Simulation summary

In experiments on CdTlN3O6 (R3), a = 7.622, c = 9.23 Å (diffraction). With HSE06, we obtain for CdTlN3O6 in No. 146 a lattice constant a of 7.713 angstrom, a c lattice constant of 9.304 angstrom, a ρ_calc of 4.727 g/cm³ and a mean NN distance of 1.513 angstrom.
With r²SCAN, we obtain for CsAs4N3O6 in No. 191 a harmonic mean of the directional hole effective masses of 2.351 m₀.
With r²SCAN, we obtain for Li2CdTe2 in No. 11 (remark: doubtful: the result may have an error that comes from the set-up or the analysis) a me* of 0.34 m₀.
With HSE06, we obtain for NaLi2AcP2 in No. 164 (uniaxial strain ∥ [0001]: -0.8%) an average transverse strain of 0.158 %.